compound & symmetry & system & functional & remark & result & expt. \\
\hline
Mo3GeSi5 & Cm & - & PET-OMat-S (machine-learned potential) & without LO-TO splitting & highest Γ-point phonon frequency 412 cm⁻¹ & - \\
VFeCoGe & F-43m & -0.75% uniaxial strain along [111] & LDA & - & net magnetization 0.48 μB/atom & unstrained VFeCoGe (alloy, Im-3m): saturation moment per atom = 0.4481 μB (100 K, magnetization isotherm to 3 T) \\
Sn₂Si₆C₇Ge & P3m1 & - & PBEsol & doubtful & electronic density of states near the Fermi level (within about 0.4 eV) 0.114 states/eV per atom & - \\
CuAlO₂ & R3m & - & PBE & - & atomic volume 11.5 Å³/atom & CuAlO2 (R-3m): volume = 10.04 Å³/atom (diffraction) \\
ScF₃ & P3̄m1 & pressurized to 12 GPa & LDA & doubtful & lowest zone-center optical phonon frequency (negative if imaginary) 197.0 cm⁻¹ & - \\
LiAgSe & P21 & - & PBEsol & - & atomic volume 18.2 Å³/atom & - \\
HfZrSi3 & Cc & - & PET-OMat-S (machine-learned potential) & - & incompressibility 132 GPa & - \\
BaCaMn₂O₆ & P4/mmm & (001) in-plane biaxial strain of +0.5% & PBE & not the ground state & lattice parameter a 5.508 Å; c 3.823 Å; crystal density 5.489 g cm⁻³; mean distance to the closest neighbouring atom 2.086 Å; shortest center-to-vertex distance in the Ba coordination polyhedron 2.754 Å; longest Ba–X distance (X = first-shell neighbor) 2.792 Å & - \\
Ru₂Si & Pnma & - & PBEsol & - & formation energy -0.43 eV per atom & - \\
TiMoN & I41md & +1.6% biaxial strain in the (001) plane, other dimensions held & LDA & - & electronic density of states near the Fermi level (within about 0.2 eV) 0.942 states/eV per atom & - \\
MnFe₆Pt & P4/mmm & - & PET-OMat-S (machine-learned potential) & - & formation energy 0.01 eV per atom & - \\
WSTe & P6̄m2 & - & PBE+D3(BJ) & - & atomic volume 20.4 Å³/atom & - \\